Calculated properties

PET-OMat-S (machine-learned potential) predicts that cadmoindite (In2CdS4) has a bulk modulus of 63 GPa. As measured, In2CdS4 (Fd-3m) has a bulk modulus of 78 GPa (powder, high-pressure X-ray diffraction).